AlB2-type lutetium diboride
functional: PBEsol
elastic constant C13: 81.89 GPa
elastic constant C33: 364.6 GPa
elastic constant C44: 189.1 GPa
Poisson's ratio (Hill average): 0.129
longitudinal speed of sound in a polycrystal: 6.601 km/s
transverse speed of sound in a polycrystal: 4.307 km/s

hexagonal close-packed zinc
functional: r2SCAN
volume: 14.4 Å³ per atom
expt.: volume = 15.21 Å³/atom (diffraction)

hexagonal NbWAlC (P6₃mc)
functional: PBEsol
lattice constant a: 3.040 Å
lattice constant c: 13.65 Å
density: 9.600 g/cm³
mean distance to the nearest neighbour: 2.289 Å

rock salt silver chloride, initial space group P21/m
functional: GFN1-xTB (tight binding)
volume: 21.7 Å³ per atom
expt.: volume = 21.33 Å³/atom (diffraction)

L12 ScPt3 (Pm-3m), +4.5% uniaxial strain along [001]
functional: r2SCAN
lowest optical phonon at the zone centre (negative if imaginary): 105.3 cm⁻¹
resistivity from phonons at 300 K (in the basal plane): 19.93 μΩ cm
resistivity from phonons at 300 K (along c): 19.82 μΩ cm
electron-phonon coupling constant λ: 0.385
electrons' mean free path at 300 K: 7.320 nm

zinc-blende CdS (F-43m), -1.2% biaxial strain in the (001) plane
functional: HSE06@PBE
calculated smallest direct gap: 2.007 eV
expt.: unstrained CdS (sphalerite, F-43m): band gap = 2.42 eV (298 K)

cubic NaZnN (F-43m)
functional: MACE-MPA-0 (machine-learned potential)
lowest optical phonon at the zone centre (negative if imaginary): 175.8 cm⁻¹

trigonal ordered ZnS₀.₅Te₀.₅ (P3m1), (0001) biaxial strain, ε = +3%
functional: PBE
volume: 25.7 Å³ per atom

trigonal CdAs₂O₆ (cadmium metaarsenate) (P-31m)
functional: HSE06@PBE
remark: doubtful: the k-points may have missed a band edge, or a crossing of bands
calculated band gap: 3.83 eV

TiWN (P3m1), on the lattice of TiWC
functional: r2SCAN
resistivity times mean free path, ρλ (in the basal plane): 10.16 10⁻¹⁶ Ω m²
resistivity times mean free path, ρλ (along c): 9.085 10⁻¹⁶ Ω m²

Lu (P63/mmc), +3% biaxial strain in the (0001) plane
functional: PBE
density of states within about 0.2 eV of the Fermi level: 1.732 states/eV per atom
mean Fermi velocity: 2.948 10⁵ m/s
energy relative to the unstrained cell: 16.09 meV/atom
mean in-plane stress, positive in tension: 2.959 GPa

CsCl-type ScCd
functional: r2SCAN
elastic Debye temperature: 296.4 K

antiperovskite Ti₃InC, lattice fixed to that of Ti₃AlC
functional: PBEsol
lowest optical phonon at the zone centre (negative if imaginary): 177.7 cm⁻¹
electron-phonon coupling constant λ: 0.259
electrons' mean free path at 300 K: 4.351 nm

alpha-Zr₂N₂S, P = 8 GPa
functional: PET-OMAD-S (machine-learned potential)
mean lattice thermal conductivity at 300 K: 27.59 W/(m K)
lattice thermal conductivity across the c axis at 300 K: 32.97 W/(m K)
lattice thermal conductivity along the c axis at 300 K: 16.83 W/(m K)
mean lattice thermal conductivity at 300 K with a single isotope of each element: 29.70 W/(m K)

Sr2Sn (Pnma)
functional: PBE0@PBE
calculated smallest direct gap: 0.902 eV

trigonal ordered In₀.₇₅Al₀.₂₅P (P3m1)
functional: LDA
volume: 23.4 Å³ per atom

tetragonal Ti₂In (I4/mmm)
functional: LDA
density of states within about 0.2 eV of the Fermi level: 1.136 states/eV per atom
mean Fermi velocity: 2.607 10⁵ m/s

tetragonal PbZnS₂ (P-4m2)
functional: BLYP
energy of formation: -0.64 eV per atom

Os (P63/mmc), -1.6% biaxial strain in the (0001) plane
functional: r2SCAN
density of states within about 0.2 eV of the Fermi level: 0.555 states/eV per atom
mean Fermi velocity: 8.506 10⁵ m/s
energy relative to the unstrained cell: 22.11 meV/atom
mean in-plane stress, positive in tension: -16.54 GPa

wurtzite BP (P63mc)
functional: PBEsol
bulk modulus: 170 GPa
expt.: BP (zinc blende, F-43m): bulk modulus = 173 GPa (elastic measurements)

zinc-blende CdSe (F-43m), +2.4% biaxial strain in the (001) plane, other dimensions held
functional: PBEsol
mean distance to the nearest neighbour: 2.680 Å
shortest distance from Se to its first shell of neighbours: 2.680 Å
longest distance from Se to its first shell of neighbours: 2.680 Å

L12 hafnium trialuminide (Pm-3m)
functional: r2SCAN
density of states within about 0.2 eV of the Fermi level: 0.405 states/eV per atom
mean Fermi velocity: 8.499 10⁵ m/s

zinc aluminate spinel
functional: PBEsol
shear modulus (Hill average): 103.1 GPa
Young's modulus (Hill average): 264.5 GPa
elastic constant C11: 291.5 GPa
elastic constant C12: 159.2 GPa
elastic constant C44: 138.8 GPa
expt.: shear modulus = 95.1 GPa (gahnite, Voigt-Reuss-Hill average, Brillouin scattering), Young's modulus = 230 GPa (ceramic), C11 = 295 GPa (spinel, single crystal, 298 K, Brillouin scattering), C12 = 163 GPa (spinel, single crystal, 298 K, Brillouin scattering), C44 = 139 GPa (spinel, single crystal, 298 K, Brillouin scattering)

CaF2-type PtGa₂, (110) biaxial strain, ε = +1%
functional: PET-OMAD-S (machine-learned potential)
volume: 17.4 Å³ per atom
expt.: unstrained PtGa2 (Fm-3m): volume = 17.21 Å³/atom (diffraction)

delafossite ScCuO₂ (R-3m)
functional: PET-OMAD-S (machine-learned potential)
bulk modulus: 143 GPa

trigonal Ga₃NP₂ (P3m1)
functional: PET-OMAD-S (machine-learned potential)
shear modulus (Hill average): 48.77 GPa
Young's modulus (Hill average): 125.2 GPa
elastic constant C11: 160.6 GPa
elastic constant C12: 61.43 GPa
elastic constant C13: 55.19 GPa
elastic constant C33: 203.7 GPa

B1 sodium iodide
functional: GW (G0W0 from PBE)
calculated band gap: 5.55 eV
expt.: band gap = 5.9 eV (300 K, Tl-activated scintillator)

δ-HAlO₂ (Pmn2₁), (001) biaxial strain, ε = +3%
functional: r2SCAN+rVV10
volume: 7.3 Å³ per atom
expt.: unstrained HAlO2 (Pmn21): volume = 7.05 Å³/atom (diffraction)

alpha-Ta2C (P-3m1)
functional: r2SCAN
resistivity from phonons at 300 K (in the basal plane): 15.25 μΩ cm
resistivity from phonons at 300 K (along c): 12.05 μΩ cm
electron-phonon coupling constant λ: 0.196
electrons' mean free path at 300 K: 17.71 nm
expt.: resistivity = 49 μΩ cm (293 K)

L1₁-ordered PtCu
functional: EAM (force field)
remark: without LO-TO splitting
top optical phonon: 243 cm⁻¹

trigonal GaBPSb (P3m1)
functional: PET-MAD-S 1.6 (machine-learned potential)
lowest optical phonon at the zone centre (negative if imaginary): 84.58 cm⁻¹

tetragonal BaFBr (P4/nmm), lattice fixed to that of BaFCl
functional: PBEsol
calculated smallest direct gap: 4.499 eV
expt.: unstrained BaFBr (P4/nmm): optical gap = 7.6 eV (excitation spectrum threshold)